Simulation summary

DFT-r2SCAN gives wurtzite-type GaN with zinc substituted on 12.5% and molybdenum on 4.17% of the cation sites (fully relaxed Ga40Zn6Mo2N48 supercell, one special quasi-random structure) (remark: not checked against measurements) a unit-cell edge length a of 3.208 Å and a c lattice parameter of 5.204 Å.
DFT (LDA) predicts that perovskite SrSnO3 ((001) film at -3% biaxial strain, space group I4/mcm, pseudocubic axes a ≤ b) (remark: not checked against measurements) has a unit-cell edge length a of 3.886 Å, a cell parameter along the b axis of 3.886 Å, a unit cell parameter c of 4.142 Å, a volume per formula unit of 62.54 Å3 and an average bond angle at anions shared by neighboring octahedra of 160.9 deg.
DFT-PBEsol predicts that wurtzite-type GaN with boron substituted on 16.7% of the cation sites (film orientation (0001), -2% biaxial strain, Ga40B8N48 simulation cell, one quasi-random structure) (remark: not checked against measurements) has a unit-cell edge length a of 3.012 Å and a c lattice parameter of 5.097 Å.
DFT-PBEsol predicts that beryllium- and oxygen-doped cubic rocksalt Al0.67Sc0.33N (8.33% of cation sites and 8.33% of anion sites, respectively) (fully relaxed Al28Sc16Be4N44O4 supercell, one special quasi-random structure) (remark: not checked against measurements) has a unit-cell edge length a of 4.207 Å.
r2SCAN+rVV10 predicts that Al0.67Sc0.33N with 8.33% cation-site B doping in the layered-hexagonal (h-BN-type) phase, layers held planar (wz (0001) in-plane lattice, ε_∥ = +2%, 1 SQS, Al28Sc16B4N48) (remark: not checked against measurements) has a unit-cell edge length a of 3.310 Å and a c lattice parameter of 4.496 Å.
r2SCAN+rVV10 gives wurtzite-type Al0.75Sc0.25N with gallium substituted on 8.33% of the cation sites (film orientation (0001), -2% biaxial strain, Al32Sc12Ga4N48 simulation cell, one quasi-random structure) (remark: not checked against measurements) a unit-cell edge length a of 3.159 Å and a c lattice parameter of 5.122 Å.
DFT-r2SCAN predicts that sphalerite-structure AlN:(B,Y) with 16.7 at.% B and 16.7 at.% Y relative to all cations (fully relaxed Al32B8Y8N48 supercell, one special quasi-random structure) (remark: not checked against measurements) has a unit-cell edge length a of 4.428 Å.
DFT (LDA) predicts that rock salt ZnO with Cd on 50% of the cation sites (stress-free, one quasi-random Zn24Cd24O48 cell) (remark: not checked against measurements; an electronic state is unsure) has a unit-cell edge length a of 4.454 Å.
DFT-PBEsol predicts that Al0.67Sc0.33N with 16.7% cation-site B doping in the layered-hexagonal (h-BN-type) phase, layers held planar (wz (0001) in-plane lattice, ε_∥ = 0%, 1 SQS, Al24Sc16B8N48) (remark: not checked against measurements) has a unit-cell edge length a of 3.222 Å and a c lattice parameter of 4.676 Å.
DFT-r2SCAN predicts that polar orthorhombic (Pca21) ZrO2 with Ca on 3.12% of the cation sites and Ta on 6.25% of the cation sites (fully relaxed Zr29Ta2CaO64 supercell, one special quasi-random structure) (remark: not checked against measurements) has a unit-cell edge length a of 5.286 Å, a unit-cell edge b of 5.067 Å and a c lattice parameter of 5.098 Å.
DFT-r2SCAN gives AlN with 41.7% cation-site Sc doping in the layered-hexagonal (h-BN-type) phase, layers held planar (wz (0001) in-plane lattice, ε_∥ = +1%, 1 SQS, Al28Sc20N48) (remark: not checked against measurements) a unit-cell edge length a of 3.340 Å and a c lattice parameter of 4.464 Å.
DFT-r2SCAN gives BaIrIn2 [Cmcm] (axes a < c < b) a lattice parameter along the a axis of 4.470 Å, a unit-cell edge length b of 11.672 Å and a unit-cell parameter c of 8.072 Å. When it is measured, a = 4.433, b = 11.513, c = 8.06 Å (diffraction, on the paper's own axes).
DFT-PBEsol predicts that polar orthorhombic ZrO2 with Ce substituting for 6.25% of the cations (film orientation (111), -2% biaxial strain, Zr30Ce2O64 simulation cell, one quasi-random structure) (remark: not checked against measurements) has a unit-cell edge length a of 5.222 Å, a unit-cell edge b of 5.048 Å and a c lattice parameter of 5.075 Å.
DFT-r2SCAN predicts that rock salt GaN with Zn on 16.7% of the cation sites and Nb on 8.33% of the cation sites (stress-free, one quasi-random Ga36Zn8Nb4N48 cell) (remark: not checked against measurements) has a unit-cell edge length a of 4.272 Å.
DFT-PBEsol gives TiO2 in the rutile structure with B on 2 of the Ti sites and 1 O site left vacant in 8 formula units (minimum-energy configuration among those examined, no residual stress, sp. gr. P1, rutile parent-cell axes (a ≤ b)) (remark: not checked against measurements; the rutile cell is probably only metastable) a unit-cell edge length a of 4.599 Å, a cell parameter along the b axis of 4.675 Å, a unit cell parameter c of 2.922 Å, a volume per formula unit of 31.41 Å3 and a max(abs(α − 90°), abs(β − 90°), abs(γ − 90°)) of 0.8 deg.
DFT-r2SCAN predicts that wurtzite-type GaN with magnesium substituted on 8.33% and hafnium on 8.33% of the cation sites (film orientation (0001), -2% biaxial strain, Ga40Mg4Hf4N48 simulation cell, one quasi-random structure) (remark: not checked against measurements) has a unit-cell edge length a of 3.171 Å and a c lattice parameter of 5.268 Å.
DFT-PBEsol predicts that wurtzite AlN with Ca on 8.33% of the cation sites and Sn on 8.33% of the cation sites (stress-free, one quasi-random Al40Ca4Sn4N48 cell) (remark: not checked against measurements) has a unit-cell edge length a of 3.197 Å and a c lattice parameter of 5.097 Å.
r2SCAN+rVV10 predicts that layered hexagonal (held flat) ZnO with Mg on 33.3% of the cation sites (clamped to the wurtzite phase's (0001) plane at +3% biaxial strain, one quasi-random Zn32Mg16O48 cell) (remark: not checked against measurements) has a unit-cell edge length a of 3.336 Å and a c lattice parameter of 4.492 Å.
DFT (LDA) gives ZrO2 (polar orthorhombic Pca2₁) doped with Lu on 12.5% of the cation sublattice and charge-balanced by vacancies on 3.12% of O sites (fully relaxed Zr28Lu4O62 supercell, one special quasi-random structure) (remark: not checked against measurements) a unit-cell edge length a of 5.192 Å, a unit-cell edge b of 5.053 Å and a c lattice parameter of 5.070 Å.
DFT (LDA) predicts that anatase-type TiO2 containing 1 oxygen vacancy and 2 Ti-site Gd for every 12 formula units (lowest-energy configuration found, zero stress, space group P1, axes of the ideal anatase cell with a ≤ b) (remark: not checked against measurements; the anatase cell is partly reconstructed) has a unit-cell edge length a of 3.576 Å, a cell parameter along the b axis of 3.588 Å, a unit cell parameter c of 10.658 Å, a volume per formula unit of 33.22 Å3 and a max(abs(α − 90°), abs(β − 90°), abs(γ − 90°)) of 12.9 deg.
DFT (LDA) gives GaN with 41.7% cation-site Sc doping in the layered-hexagonal (h-BN-type) phase, layers held planar (wz (0001) in-plane lattice, ε_∥ = -2%, 1 SQS, Ga28Sc20N48) (remark: not checked against measurements) a unit-cell edge length a of 3.237 Å and a c lattice parameter of 4.856 Å.
DFT-PBEsol gives a perovskite SrTiO3/LaAlO3 (110) superlattice (2/2 cation-plane stacking, stress-free, P2/m, pseudocubic a ≤ b) (remark: not checked against measurements) a unit-cell edge length a of 3.833 Å, a cell parameter along the b axis of 3.836 Å, a unit cell parameter c of 3.838 Å, a volume per formula unit of 56.43 Å3, an average bond angle at anions shared by neighboring octahedra of 168.8 deg and a max(abs(α − 90°), abs(β − 90°), abs(γ − 90°)) of 0.1 deg.
DFT-r2SCAN predicts that sphalerite-type AlN with Hf occupying 12.5% of the cation sublattice and compensating vacancies occupying 4.17% of it (fully relaxed Al40Hf6N48 supercell, one special quasi-random structure) (remark: not checked against measurements) has a unit-cell edge length a of 4.432 Å.
DFT-PBEsol gives GaN with 16.7% cation-site Sc doping in the layered-hexagonal (h-BN-type) phase, layers held planar (wz (0001) in-plane lattice, ε_∥ = 0%, 1 SQS, Ga40Sc8N48) (remark: not checked against measurements) a unit-cell edge length a of 3.238 Å and a c lattice parameter of 4.951 Å.
DFT-PBEsol predicts that wurtzite-type GaN with yttrium substituted on 33.3% of the cation sites (film orientation (0001), -3% biaxial strain, Ga32Y16N48 simulation cell, one quasi-random structure) (remark: not checked against measurements) has a unit-cell edge length a of 3.295 Å and a c lattice parameter of 5.467 Å.
DFT-r2SCAN predicts that polar orthorhombic ZrO2 with Ge substituting for 3.12% of the cations (fully relaxed Zr31GeO64 supercell, one special quasi-random structure) (remark: not checked against measurements) has a unit-cell edge length a of 5.299 Å, a unit-cell edge b of 5.062 Å and a c lattice parameter of 5.090 Å.
DFT-r2SCAN gives wurtzite AlN with Mg on 16.7% of the cation sites and Si on 16.7% of the cation sites ((0001) film at -2% biaxial strain, one quasi-random Al32Mg8Si8N48 cell) (remark: not checked against measurements) a unit-cell edge length a of 3.058 Å and a c lattice parameter of 5.047 Å.
DFT-HSE06 predicts that ZrO2 (polar orthorhombic Pca2₁) doped with Zn on 6.25% of the cation sublattice and charge-balanced by vacancies on 3.12% of O sites (fully relaxed Zr30Zn2O62 supercell, one special quasi-random structure) (remark: not checked against measurements) has a unit-cell edge length a of 5.247 Å, a unit-cell edge b of 5.062 Å and a c lattice parameter of 5.097 Å.
DFT-PBEsol predicts that polar orthorhombic (Pca21) HfO2 with In on 3.12% of the cation sites and Ta on 3.12% of the cation sites (fully relaxed Hf30InTaO64 supercell, one special quasi-random structure) (remark: not checked against measurements) has a unit-cell edge length a of 5.230 Å, a unit-cell edge b of 5.017 Å and a c lattice parameter of 5.043 Å.
DFT (LDA) gives Se-doped wurtzite ZnO (2.08% anion substitution) (no external stress, supercell composition Zn48O47Se) (remark: not checked against measurements) a unit-cell edge length a of 3.201 Å and a c lattice parameter of 5.177 Å.
r2SCAN+rVV10 predicts that ZB Al0.83Sc0.17N containing 12.5% gadolinium (cation basis) (fully relaxed Al34Sc8Gd6N48 supercell, one special quasi-random structure) (remark: not checked against measurements) has a unit-cell edge length a of 4.563 Å.
DFT-r2SCAN gives A15 Mo3Al [Pm-3n] a lattice parameter along the a axis of 4.9461 Å. Measurements on it find a = 4.96 Å (cP8).